tetragonal AlCuHf<sub>2</sub> (P4/mmm, no. 123)
functional: DFT-PBEsol
C13: 105.7 GPa
C33: 176.3 GPa
C44: 79.49 GPa
Drude ħω_p (rms average over x, y and z): 4.231 eV
unscreened plasma energy in the basal plane: 4.620 eV
ρ × λ (directional average): 12.70 10⁻¹⁶ Ω m²

trigonal CHfNNb (P3m1, no. 156)
functional: DFT-PBEsol
C13: 143.5 GPa
C33: 593.6 GPa
C44: 125.0 GPa
Drude ħω_p (rms average over x, y and z): 3.395 eV
unscreened plasma energy in the basal plane: 2.787 eV
free-carrier plasma energy in the c direction: 4.364 eV

NiAs-type rhodium monotelluride
functional: DFT-PBEsol
C13: 107.0 GPa
C33: 238.8 GPa
C44: 37.53 GPa
Poisson's ratio (Voigt–Reuss–Hill average): 0.373
polycrystalline longitudinal elastic wave velocity v<sub>l</sub>: 4.512 km/s
transverse sound velocity v<sub>t</sub> of the polycrystalline aggregate: 2.031 km/s

tetragonal ordered Mg<sub>0.5</sub>Zn<sub>0.5</sub>O (P-4m2, no. 115)
functional: DFT-PBEsol
C13: 119.2 GPa
C33: 148.6 GPa
C44: 69.49 GPa
Poisson's ratio (Voigt–Reuss–Hill average): 0.357
polycrystalline longitudinal elastic wave velocity v<sub>l</sub>: 6.641 km/s
transverse sound velocity v<sub>t</sub> of the polycrystalline aggregate: 3.135 km/s

tetragonal CuRuTiW (P4mm, no. 99)
functional: DFT-PBEsol
C13: 180.6 GPa
C33: 285.7 GPa
C44: 128.1 GPa
Drude ħω_p (rms average over x, y and z): 3.652 eV
unscreened plasma energy in the basal plane: 4.116 eV
free-carrier plasma energy in the c direction: 2.476 eV

tetragonal Al<sub>2</sub>CuRu (P4/mmm, no. 123)
functional: DFT-PBEsol
C13: 125.0 GPa
C33: 255.5 GPa
C44: 108.7 GPa
Drude ħω_p (rms average over x, y and z): 5.593 eV
unscreened plasma energy in the basal plane: 5.879 eV
free-carrier plasma energy in the c direction: 4.972 eV

hexagonal niobium diboride, under an applied pressure of 8 GPa
functional: DFT-PBEsol
C13: 221.7 GPa
C33: 508.9 GPa
C44: 263.1 GPa
Poisson's ratio (Voigt–Reuss–Hill average): 0.213
polycrystalline longitudinal elastic wave velocity v<sub>l</sub>: 9.541 km/s
transverse sound velocity v<sub>t</sub> of the polycrystalline aggregate: 5.759 km/s

L10 PtZn, under an applied pressure of 2.5 GPa
functional: DFT-PBEsol
C13: 187.0 GPa
C33: 254.9 GPa
C44: 96.87 GPa
Poisson's ratio (Voigt–Reuss–Hill average): 0.340
polycrystalline longitudinal elastic wave velocity v<sub>l</sub>: 4.529 km/s
transverse sound velocity v<sub>t</sub> of the polycrystalline aggregate: 2.230 km/s

rhombohedral CHfZr (R3m, no. 160)
functional: DFT-PBEsol
C13: 70.90 GPa
C33: 227.3 GPa
C44: 49.97 GPa
Drude ħω_p (rms average over x, y and z): 3.956 eV
unscreened plasma energy in the basal plane: 4.225 eV
free-carrier plasma energy in the c direction: 3.353 eV

trigonal AgAlCu (P3m1, no. 156)
functional: DFT-PBEsol
C13: 81.20 GPa
C33: 221.1 GPa
C44: 37.70 GPa
Drude ħω_p (rms average over x, y and z): 7.629 eV
unscreened plasma energy in the basal plane: 7.363 eV
free-carrier plasma energy in the c direction: 8.134 eV

AlBAs2 (P-4m2), -1% biaxial strain in the (001) plane
functional: DFT-PBEsol
C13: 64.65 GPa
C33: 199.7 GPa
C44: 73.53 GPa
strain energy E<sub>s</sub>: 2.029 meV per atom
average in-plane stress (tensile positive): -1.798 GPa
Poisson's ratio (Voigt–Reuss–Hill average): 0.243

wurtzite beryllium telluride
functional: DFT-PBEsol
C13: 23.57 GPa
C33: 139.5 GPa
C44: 33.60 GPa
Poisson's ratio (Voigt–Reuss–Hill average): 0.225
polycrystalline longitudinal elastic wave velocity v<sub>l</sub>: 4.729 km/s
transverse sound velocity v<sub>t</sub> of the polycrystalline aggregate: 2.818 km/s

hcp Ru (P63/mmc)
functional: DFT-PBEsol
C13: 192.0 GPa
C33: 708.1 GPa
C44: 206.5 GPa
Poisson's ratio (Voigt–Reuss–Hill average): 0.244
polycrystalline longitudinal elastic wave velocity v<sub>l</sub>: 7.124 km/s
transverse sound velocity v<sub>t</sub> of the polycrystalline aggregate: 4.148 km/s
experiment: C13 = 168.2 GPa (hcp), C33 = 624 GPa, C44 = 181 GPa, Poisson's ratio = 0.25 (hcp), longitudinal speed of sound = 6728 m/s, or 6.728 km/s (polycrystal, 293 K), transverse speed of sound = 3740 m/s (hcp)

NbMo3 (P4/mmm)
functional: DFT-r2SCAN
C13: 144.9 GPa
C33: 454.2 GPa
C44: 85.12 GPa
Drude ħω_p (rms average over x, y and z): 7.646 eV
unscreened plasma energy in the basal plane: 7.664 eV
free-carrier plasma energy in the c direction: 7.611 eV

NiAs-type PbPt
functional: DFT-PBEsol
C13: 78.01 GPa
C33: 242.6 GPa
C44: 40.19 GPa
Poisson's ratio (Voigt–Reuss–Hill average): 0.358
polycrystalline longitudinal elastic wave velocity v<sub>l</sub>: 3.229 km/s
transverse sound velocity v<sub>t</sub> of the polycrystalline aggregate: 1.518 km/s

wurtzite aluminum nitride (P6<sub>3</sub>mc, no. 186)
functional: DFT-PBEsol
C13: 106.9 GPa
C33: 357.5 GPa
C44: 112.0 GPa
Poisson's ratio (Voigt–Reuss–Hill average): 0.252
empirical-model Hv: 18.16 GPa
polycrystalline longitudinal elastic wave velocity v<sub>l</sub>: 10.55 km/s
experiment: C13 = 100 GPa (wurtzite, 300 K), C33 = 398 GPa (wurtzite), C44 = 118 GPa, Poisson's ratio = 0.25 (ceramic, hot-pressed), Vickers hardness = 1225 kgf/mm² (298 K), longitudinal speed of sound = 10570 m/s

hexagonal MoP (molybdenum phosphide) (P-6m2, no. 187), under an applied pressure of 2 GPa
functional: DFT-PBEsol
C13: 174.3 GPa
C33: 531.4 GPa
C44: 189.1 GPa
Poisson's ratio (Voigt–Reuss–Hill average): 0.249
polycrystalline longitudinal elastic wave velocity v<sub>l</sub>: 7.701 km/s
transverse sound velocity v<sub>t</sub> of the polycrystalline aggregate: 4.455 km/s

AlB2-type lutetium diboride
functional: DFT (LDA)
C13: 91.16 GPa
C33: 383.7 GPa
C44: 199.9 GPa
Poisson's ratio (Voigt–Reuss–Hill average): 0.134
polycrystalline longitudinal elastic wave velocity v<sub>l</sub>: 6.684 km/s
transverse sound velocity v<sub>t</sub> of the polycrystalline aggregate: 4.344 km/s

tetragonal Al<sub>2</sub>CuNi (P4/mmm, no. 123)
functional: DFT (LDA)
C13: 143.6 GPa
C33: 197.6 GPa
C44: 122.7 GPa
Poisson's ratio (Voigt–Reuss–Hill average): 0.307
polycrystalline longitudinal elastic wave velocity v<sub>l</sub>: 6.526 km/s
transverse sound velocity v<sub>t</sub> of the polycrystalline aggregate: 3.443 km/s

trigonal Al<sub>2</sub>IrRh (P3m1, no. 156)
functional: DFT-r2SCAN
C13: 92.02 GPa
C33: 393.0 GPa
C44: 34.80 GPa
Drude ħω_p (rms average over x, y and z): 6.064 eV
unscreened plasma energy in the basal plane: 6.979 eV
free-carrier plasma energy in the c direction: 3.591 eV

rhombohedral LuRbTe<sub>2</sub> (R-3m, no. 166)
functional: DFT-PBEsol
C13: 19.44 GPa
C33: 54.85 GPa
C44: 21.09 GPa
Poisson's ratio (Voigt–Reuss–Hill average): 0.247
polycrystalline longitudinal elastic wave velocity v<sub>l</sub>: 3.024 km/s
transverse sound velocity v<sub>t</sub> of the polycrystalline aggregate: 1.752 km/s

trigonal Al<sub>3</sub>AsSb<sub>2</sub> (P3m1, no. 156)
functional: LAK
C13: 26.72 GPa
C33: 122.2 GPa
C44: 33.28 GPa
Poisson's ratio (Voigt–Reuss–Hill average): 0.233
empirical-model Hv: 5.615 GPa
polycrystalline longitudinal elastic wave velocity v<sub>l</sub>: 5.227 km/s

defect chalcopyrite HgIn2Te4 (I-4)
functional: DFT-PBEsol
C13: 21.17 GPa
C33: 39.15 GPa
C44: 20.07 GPa
Poisson's ratio (Voigt–Reuss–Hill average): 0.270
polycrystalline longitudinal elastic wave velocity v<sub>l</sub>: 2.649 km/s
transverse sound velocity v<sub>t</sub> of the polycrystalline aggregate: 1.487 km/s

trigonal SrSi<sub>2</sub> (strontium disilicide) (P-3m1, no. 164)
functional: DFT-PBEsol
C13: 33.64 GPa
C33: 68.29 GPa
C44: 46.96 GPa
Drude ħω_p (rms average over x, y and z): 3.462 eV
unscreened plasma energy in the basal plane: 3.730 eV
free-carrier plasma energy in the c direction: 2.853 eV

tetragonal AlBP<sub>2</sub> (P-4m2, no. 115)
functional: DFT-PBEsol
C13: 74.34 GPa
C33: 238.1 GPa
C44: 87.77 GPa
Poisson's ratio (Voigt–Reuss–Hill average): 0.234
empirical-model Hv: 11.26 GPa
polycrystalline longitudinal elastic wave velocity v<sub>l</sub>: 9.031 km/s

rhombohedral CaCN<sub>2</sub> (calcium cyanamide) (R-3m, no. 166), ε<sub>biax</sub> = +0.8% in the (0001) plane
functional: DFT-PBEsol
C13: 54.00 GPa
C33: 203.2 GPa
C44: 6.97 GPa
strain energy E<sub>s</sub>: 0.504 meV per atom
average in-plane stress (tensile positive): 0.864 GPa
Poisson's ratio (Voigt–Reuss–Hill average): 0.374

AlB2-type vanadium diboride
functional: DFT-PBEsol
C13: 134.9 GPa
C33: 510.3 GPa
C44: 242.2 GPa
Poisson's ratio (Voigt–Reuss–Hill average): 0.168
polycrystalline longitudinal elastic wave velocity v<sub>l</sub>: 11.06 km/s
transverse sound velocity v<sub>t</sub> of the polycrystalline aggregate: 6.987 km/s

WP (P-6m2)
functional: DFT-PBEsol
C13: 188.8 GPa
C33: 545.1 GPa
C44: 190.1 GPa
Poisson's ratio (Voigt–Reuss–Hill average): 0.257
polycrystalline longitudinal elastic wave velocity v<sub>l</sub>: 6.068 km/s
transverse sound velocity v<sub>t</sub> of the polycrystalline aggregate: 3.470 km/s

hcp cadmium
functional: DFT-PBEsol
remark: doubtful: the k-mesh, or the interpolation on it, may be too coarse
C13: 54.90 GPa
C33: 57.28 GPa
C44: 9.81 GPa
Drude ħω_p (rms average over x, y and z): 8.169 eV
unscreened plasma energy in the basal plane: 7.619 eV
free-carrier plasma energy in the c direction: 9.170 eV
experiment: C13 = 40.1 GPa (hcp, single crystal, 298 K), C33 = 50.85 GPa (hcp, single crystal, 300 K, adiabatic), C44 = 18.5 GPa (hcp, single crystal)

rhombohedral BInPSb (R3m, no. 160)
functional: r2SCAN+rVV10
C13: 36.96 GPa
C33: 193.7 GPa
C44: 38.69 GPa
Poisson's ratio (Voigt–Reuss–Hill average): 0.246
empirical-model Hv: 7.377 GPa
polycrystalline longitudinal elastic wave velocity v<sub>l</sub>: 5.221 km/s

trigonal BGaNP (P3m1, no. 156)
functional: DFT-PBEsol
C13: 50.47 GPa
C33: 440.4 GPa
C44: 84.67 GPa
Poisson's ratio (Voigt–Reuss–Hill average): 0.212
empirical-model Hv: 18.00 GPa
polycrystalline longitudinal elastic wave velocity v<sub>l</sub>: 8.561 km/s

TiMo2 (I4/mmm)
functional: DFT-PBEsol
C13: 127.8 GPa
C33: 344.2 GPa
C44: 73.23 GPa
Drude ħω_p (rms average over x, y and z): 6.377 eV
unscreened plasma energy in the basal plane: 7.107 eV
free-carrier plasma energy in the c direction: 4.580 eV